Simulation summary

B19 TiPt (Pmma) / r²SCAN / volume: 15.5 Å³/atom [measured: TiPt (Pm-3m): volume = 16.26 Å³/atom (diffraction)]
monoclinic Ac1 Ba2 I2 La1 O4 (Pm), Amm2 ordering, 53% unlike pairs / PBEsol / volume: 25.6 Å³/atom
monoclinic H2 Lu1 O2 S2 Y1 (Pm) / PET-OMAD-S (machine-learned potential) / volume: 14.7 Å³/atom
BeZn3Se4 (P-43m) / PET-MAD-S 1.6 (machine-learned potential) / volume: 21.2 Å³/atom
CdMg4S2Se3 (Imm2) / r²SCAN / volume: 25.3 Å³/atom
YScOS2 (P4/nmm) / r²SCAN / volume: 18.8 Å³/atom
orthorhombic B4 Ir5 Lu2 (Fmmm) / r2SCAN+SOC / volume: 13.4 Å³/atom
rhombohedral O6 V3 Zr1 (R3̄) / MACE-MPA-0 (machine-learned potential) / volume: 13.8 Å³/atom